r2SCAN run on TiAl₂SrO₆ (space group R32), at 5 GPa finished: harmonic mean of the directional hole effective masses = 1.304 mₑ
LDA run on C54 titanium disilicide (space group Fddd), +1% biaxial strain in the (001) plane finished: average volume per atom = 14 Å3/atom; vs measured: unstrained TiSi2 (Fddd): volume = 14.14 Å³/atom (diffraction)
PBE run on Hf₂SrBaO₆ (space group Pmm2), +1% biaxial strain in the (100) plane finished: a-axis lattice constant = 4.160 Å, b = 8.443 Å, lattice constant c = 4.221 Å, density = 7.593 g/cm³, (100) out-of-plane strain = -0.468 %
PBE run on ZrSi₂O₆ (space group C222), at 12 GPa finished: density = 3.154 g/cm³, average nearest-neighbor distance = 1.648 Å, mean distance between the zirconium site and the 4 closest atoms = 1.945 Å
MACE-MPA-0 (machine-learned potential) run on Al₂RhRu (space group Fm3̄m), on the lattice of RuCoAl2 (remark: without LO-TO splitting) finished: highest optical phonon frequency at Γ = 380 cm^-1
PBEsol run on PbSi₃C₄ (space group Cm), on the lattice of SnSi3C4 finished: conduction-band effective mass = 0.49 mₑ
rev-vdW-DF2 run on romarchite (tin monoxide) finished: average volume per atom = 18 Å3/atom; vs measured: volume = 17.48 Å³/atom (diffraction)
PBEsol run on antifluorite Mg2Sn (space group Fm-3m), on the lattice of Mg2Pb finished: K0 = 37 GPa; vs measured: unstrained Mg2Sn (Fm-3m): bulk modulus = 41.66 GPa (298 K, adiabatic)
MACE-MPA-0 (machine-learned potential) run on CoAl (space group Pm3̄m), on the lattice of SiCo finished: Hill-averaged shear modulus GH = 158.7 GPa, Young's modulus E in the Hill approximation = 403.7 GPa, c11 = 447.8 GPa, c12 = 218.8 GPa, c44 = 197.5 GPa, Poisson's ratio (Voigt–Reuss–Hill average) = 0.272; vs measured: unstrained CoAl (B2, Pm-3m): Young's modulus = 300 GPa (250 K)
LDA run on BiZn₂ (space group P6/mmm) (remark: doubtful) finished: density of states within about 0.2 eV of the Fermi energy = 0.419 states/eV per atom
rVV10 run on ordered MoSe₀.₂₅Te₁.₇₅ (space group P3m1) finished: K0 = 41 GPa
r2SCAN run on ZrPbSr₂O₆ (space group Fm3̄m) finished: softest optical mode frequency at q = 0 (negative if unstable) = -186.5 cm^-1
PBE0@PBE run on ordered InTe₀.₅Se₀.₅ (space group Cm), -3.6% biaxial strain in the (001) plane finished: calculated minimum vertical band gap = 2.070 eV
r2SCAN run on InNbS3, sheet (remark: doubtful) finished: work function = 4.2 eV
PBEsol run on paraelectric lithium niobate (space group R3̄c), +1% uniaxial strain along [1-100] (remark: doubtful) finished: harmonic mean of the directional hole effective masses = 1.776 mₑ
PBEsol run on MoWTiTa (space group Pmmn), -1.5% uniaxial strain along [100] finished: average volume per atom = 16 Å3/atom
RPBE run on Ba2ZrTiO6 (space group P4/mmm) finished: calculated band gap Eg = 2.3 eV; vs measured: Ba2ZrTiO6 (alloy, Pm-3m): band gap = 3.3 eV (diffuse reflectance)
rVV10 run on Sn₃MgO₄ (space group P4mm) finished: c44 = -4.04 GPa
SCAN run on MoNbS₂Se₂ (space group P3m1) (remark: doubtful: it includes the strain energy of another functional's geometry) finished: formation energy from the elements = -0.9 eV/atom
revPBE run on RuMo₇N₈ (space group P3̄m1), -1.5% biaxial strain in the (0001) plane finished: density of states within about 0.4 eV of the Fermi energy = 0.464 states/eV per atom
LDA run on ordered Ge₀.₂₅Si₀.₇₅ (space group P3m1) finished: K0 = 91 GPa
revPBE run on Mo₂NbV (space group P2/m), on the lattice of TaNbMo2 finished: density of states within about 0.2 eV of the Fermi energy = 0.892 states/eV per atom, average vF = 4.455 10⁵ m/s
LDA run on ordered GaP₀.₅Sb₀.₅ (space group P3m1) finished: softest optical mode frequency at q = 0 (negative if unstable) = 50.70 cm^-1
EAM (force field) run on Co₂Fe₃ (space group C2/m), +2% biaxial strain in the (010) plane, other dimensions held finished: strain energy = 10.78 meV per atom, average in-plane normal stress (+ tensile, − compressive) = 7.282 GPa
PBE run on ordered EuSe₀.₅Te₀.₅ (space group R3̄m), -1.6% biaxial strain in the (0001) plane finished: net magnetic moment μ = 3.5 Bohr magnetons per atom
PBE run on In₃Cu₇ (space group C2), +1% uniaxial strain along [010] (remark: doubtful) finished: tension-positive uniaxial stress = 1.068 GPa
r2SCAN run on GeScSbSe₂Te₂ (space group I4̄m2) finished: a-axis lattice constant = 5.769 Å, lattice constant c = 11.80 Å, density = 5.517 g/cm³, average nearest-neighbor distance = 2.828 Å, shortest bond length from Se to its first coordination sphere = 2.748 Å, distance from selenium to the furthest atom in its first coordination sphere = 2.891 Å
PBE+D3(BJ) run on ReMoW₂Se₈ (space group P3m1), at 8 GPa finished: a-axis lattice constant = 3.186 Å, lattice constant c = 24.14 Å, density = 10.03 g/cm³, average nearest-neighbor distance = 2.503 Å, shortest bond length from Se to its first coordination sphere = 2.495 Å, distance from selenium to the furthest atom in its first coordination sphere = 2.509 Å
PBE+D3(BJ) run on half-Heusler MgAuSn (space group F-43m), at 1.5 GPa finished: density of states within about 0.2 eV of the Fermi energy = 0.321 states/eV per atom, average vF = 10.73 10⁵ m/s
vdW-DF2 run on SnSSe, 2D sheet finished: calculated band gap Eg = 0.6 eV
PBE run on pyrophanite (MnTiO₃) (remark: not the ground state) finished: largest single-site spin moment (m_max) = 4.452 Bohr magnetons; vs measured: ordered moment = 4.55 μB (trigonal, for Mn, 4.2 K)
PET-OMAD-S (machine-learned potential) run on PbHgO₃ (space group R32), -2% biaxial strain in the (0001) plane finished: average volume per atom = 14 Å3/atom